Calculated properties

Calculations on In3AlSbAs3 (Pm) with PBEsol yield a volume per atom of 28 Å³/atom.

With WC, we obtain for YAu2Ge2 (#139) a ΔHf of -0.5 eV per atom.

With DD-RSH-CAM, we obtain for KNa2SbO4 (#121) a calculated band gap Eg of 6.7 eV.

With WC, we obtain for platinum (+3% uniaxial strain along [111]) a basal-plane resistivity scaling figure of merit (ρ0λ) of 3.458 10⁻¹⁶ Ω m² and a ρλ along the c-axis of 4.002 10⁻¹⁶ Ω m².

With GFN1-xTB (tight binding), we obtain for TiSi4C5 (#82) a volume per atom of 11 Å³/atom.

Calculations on Be3MgTe4 (#215) with HSE06 (remark: without LO-TO splitting) yield a highest-frequency Γ mode without LO–TO splitting of 487 cm^-1.

With PBEsol, we obtain for ZnTiO3 (P-1) (-1% biaxial strain in the (001) plane) (remark: without LO-TO splitting) a highest-frequency Γ mode without LO–TO splitting of 840 cm^-1.

Calculations on In2Al5As7 (#160) with r2SCAN yield a density of 4.323 g/cm^3, a mean NN distance of 2.477 Å, a lattice constant a of 4.098 Å, a c-axis lattice parameter of 70.43 Å and a mean As-site bond distance (CN = 4) of 2.513 Å.

With MACE-MPA-0 (machine-learned potential), we obtain for Nb4CN3 (#25) a softest optical mode frequency at q = 0 (negative if unstable) of 168.7 cm^-1.

Calculations on CdHgZn2Se4 (#156) (at 6 GPa) with HSE06 yield a lattice constant a of 4.039 Å, a c-axis lattice parameter of 13.52 Å, a density of 6.606 g/cm^3, a mean NN distance of 2.466 Å, a shortest Cd–X distance (X in the first shell) of 2.552 Å and a longest Cd–X distance (X = first-shell neighbor) of 2.558 Å.

Calculations on CaRh2GaSi (#107) (at 5 GPa) with HISS+SOC yield a volume per atom of 17 Å³/atom.

Calculations on beta-sodium disulfide (+1% biaxial strain in the (0001) plane) with LDA yield a volume per atom of 21 Å³/atom. In experiments on unstrained NaS (R-3m), the volume is 26.23 Å³/atom (diffraction).

Calculations on Pb4Zn2S3Se3 (#12) with HSE06 yield a ΔHf of -0.6 eV per atom.

With PBEsol, we obtain for Ba2NiN2 (Fmmm) (remark: doubtful: it relaxed to a cell whose proportions differ from the given one's by over 8%) a ΔHf of -0.5 eV per atom.

With PBEsol, we obtain for ZrPd5Ga (#123) a bulk resistivity at room temperature of 6 μΩ·cm.

With r2SCAN, we obtain for Cu2SnTe3 (#8) a volume per atom of 29 Å³/atom.